Tl5FeY (I4/mmm, tetragonal) by MACE-MPA-0 (machine-learned potential) -> Debye temperature ΘD from the average sound velocity 141.6 K
RaCrS2 (P4/nmm), spins alternating (110) planes by r2SCAN meta-GGA -> volume per atom 25.5 Å^3/atom
ordered AlP0.2As0.8 (R-3m, rhombohedral), +3.6% [0001] uniaxial strain, lateral dimensions fixed by HSE06 hybrid DFT -> density of states within about 0.2 eV of the Fermi energy 0.273 states/eV per atom
ScWRu (Imma), on the lattice of ScWFe by PBEsol+DMFT -> maximum dynamically screened moment of a d shell in the paramagnetic state 0.048 μB, maximum short-time (τ = 0) d-shell moment 1.497 μB, quasiparticle mass renormalization 1.065
ZnSe (zinc selenide) (P63mc, hexagonal) by r2SCAN meta-GGA -> electron effective mass m* 0.13 m_e; vs measured: ZnSe (zincblende, F-43m): electron mass 0.14 m_e (300 K)
Ru2Nb (P63/mmc, hexagonal) by SevenNet-l3i5 (machine-learned potential) -> E_form -0.09 eV/atom
KFr3Br4 (Cmmm, orthorhombic) by DFT (PBEsol) -> E_form -1.80 eV/atom
Ti3S2Se2Te2 (P3m1, trigonal) by HSE06+D3(BJ) -> density of states within about 0.2 eV of the Fermi energy 0.239 states/eV per atom
ZnMn3La2Si4 (P-4m2, tetragonal) by DFT (PBEsol) -> volume per atom 16.9 Å^3/atom
C7H7NO2S4 (P21/c, monoclinic), pressurized to 2 GPa by HSE06+D3 -> volume per atom 11.0 Å^3/atom; vs measured: C7H7NO2S4 (P21/c) at ambient pressure: volume 11.97 Å³/atom (100 K, diffraction)
KAgCl3 (R-3c), -0.8% biaxial strain in the (0001) plane by DFT (PBEsol) -> density of states within about 0.2 eV of the Fermi energy 0.250 states/eV per atom, strain-induced change in total energy 0.524 meV per atom, half-trace of the in-plane stress tensor (compression negative) -0.396 GPa
Pd2VTi2Zr3 (C2, monoclinic) by HSE06 hybrid DFT -> calculated Eg 0.00 eV
TaNbS4 (P-3m1), -2% biaxial strain in the (0001) plane by r²SCAN+D3(BJ) -> volume per atom 18.5 Å^3/atom
InGaZnO4 (IGZO) (R3m, rhombohedral) by BLYP -> hole effective mass (harmonic mean over directions) 0.956 m_e
Mo3TaS5Te3 (P3m1, trigonal) by SCAN+rVV10 -> calculated Eg 0.00 eV
CoPdPtFe (I-4m2, tetragonal) by SOGGA -> E_form -0.08 eV/atom
Co2Pt3Mo3 (Pmm2, orthorhombic), using the Mo3Ru3Co2 cell parameters by optPBE-vdW -> magnetic moment per atom 0.30 μ_B/atom
BAl6P2As5 (Imm2), -0.5% biaxial strain in the (001) plane by r2SCAN meta-GGA -> hole effective mass (harmonic mean over directions) 0.317 m_e, strain-induced change in total energy 0.446 meV per atom, half-trace of the in-plane stress tensor (compression negative) -0.695 GPa
orthorhombic copper germanide, uniaxially strained by +0.8% along [010] by DFT (PBEsol) -> density of states within about 0.2 eV of the Fermi energy 0.273 states/eV per atom, strain-induced change in total energy 0.129 meV per atom, uniaxial normal stress (compression negative) 0.783 GPa
K2TeBrCl5 (I4mm, tetragonal) by evGW0@r²SCAN -> calculated Eg 4.14 eV
Cd3Zn3S2Se4 (Cm) by MACE-MPA-0 (machine-learned potential) -> lowest ω_opt(Γ) (< 0 if imaginary) 37.47 cm^-1
ZrP2O6H2 (P-3m1), +0.8% biaxial strain in the (0001) plane by DFT-LDA -> calculated Eg 4.18 eV
W4GeC2As (P-6m2, hexagonal) by RPA@PBEsol (remark: doubtful: it includes the strain energy of another functional's geometry) -> E_form 0.16 eV/atom
NaGaAsH (P63mc) by HSE06 hybrid DFT -> calculated Eg^dir 2.238 eV, median optical transition energy 5.019 eV
Mo2TaZrS8 (Pmm2, orthorhombic), (010) plane strained biaxially by +2%, remaining dimensions unchanged by MS-PBEl -> density of states within about 0.4 eV of the Fermi energy 0.502 states/eV per atom
MoCo4Pt (F-43m), +2% biaxial strain in the (001) plane by r2SCAN meta-GGA (remark: doubtful) -> volume per atom 12.5 Å^3/atom
Ta3B4 (Immm, orthorhombic) by RPA@r²SCAN -> E_form -0.80 eV/atom
C6H4INO2 (P-1, triclinic), pressurized to 1.5 GPa by rVV10 (remark: doubtful: two programs disagree under rVV10) -> hole effective mass (harmonic mean over directions) 1.323 m_e
HfAgBaNaS4 (P-421m, tetragonal) by r2SCAN meta-GGA -> calculated Eg 2.22 eV
W4Se5O3 (Cm, monoclinic) by PET-MAD-S 1.6+D3(BJ) (machine-learned potential) -> lowest ω_opt(Γ) (< 0 if imaginary) 13.26 cm^-1
SnNiCu2 (P4/mmm, tetragonal) by r2SCAN meta-GGA (remark: without LO-TO splitting) -> highest Γ-point phonon frequency 223 cm^-1
RuMn3Ti4 (Pmmm, orthorhombic), -1.6% equibiaxial strain in (001) by PET-OMat-S (machine-learned potential) -> volume per atom 13.5 Å^3/atom